Computed values

Compound	Symmetry	System	lab value	Functional	Result
Ga2PSb	P-4m2	-	-	DFT-PBEsol	c44 46.29 GPa; Poisson's ratio (Voigt–Reuss–Hill average) 0.251; Vickers hardness predicted by an empirical model 5.872 GPa; aggregate compressional wave velocity VP 4.815 km s⁻¹; polycrystalline shear wave velocity 2.777 km s⁻¹; ΘD (elastic) 318.0 K
HfZrTiN₃	Imm2	-1% biaxial strain in the (001) plane	-	PET-OMAD-S (machine-learned potential)	V/N 11 Å3/atom
Ru₂NiGe₂Si	P3m1	at 3 GPa	-	DFT-PBEsol	unit cell dimension a 4.149 angstrom; unit cell dimension c 5.142 angstrom; density ρ 9.405 g/cm^3; average nearest-neighbor distance ⟨dNN⟩ 2.491 angstrom; minimum first-shell coordination distance d_min of Ge 2.473 angstrom; maximum distance from Ge to its first-shell neighbors 2.996 angstrom
Re₂Mo₂SSe₇	P3m1	-	-	DFT (LDA)	computed band gap 0.0 eV
Ge₂In₂O₅	P-3m1	-	-	HSE06@PBE	computed band gap 1.1 eV
Sc2GaAlO6	Cm	on the lattice of In2GaAlO6	-	DFT-PBEsol	conduction-band effective mass 0.49 m_e
WGeSi	I4mm	-	-	PET-OMat-S (machine-learned potential)	V/N 15 Å3/atom
Ti₂WMoTe₈	P-6m2	-	-	rev-vdW-DF2	unit cell dimension a 3.637 angstrom; unit cell dimension c 27.58 angstrom; density ρ 7.337 g/cm^3; average nearest-neighbor distance ⟨dNN⟩ 2.762 angstrom; minimum first-shell coordination distance d_min of Ti 2.767 angstrom; maximum distance from Ti to its first-shell neighbors 2.768 angstrom
VSnSe₄	P-3m1	+0.75% uniaxial strain along [11-20]	-	DFT (LDA)	computed band gap 0.0 eV
SiSSe	P3m1	+1.5% shear strain between [1-100] and [0001]	-	PBE+D3(BJ)	average nearest-neighbor distance ⟨dNN⟩ 2.371 angstrom; minimum first-shell coordination distance d_min of Se 2.428 angstrom; maximum distance from Se to its first-shell neighbors 2.431 angstrom
SiC (carborundum)	P-6m2	-	SiC (R3m): volume = 10.33 Å³/atom (diffraction)	DFT-r2SCAN	V/N 9 Å3/atom
SrCaCo₂O₅	Pmmm	-2.4% biaxial strain in the (001) plane, other dimensions held	-	DFT-PBEsol	net magnetization 0.5 μ_B/atom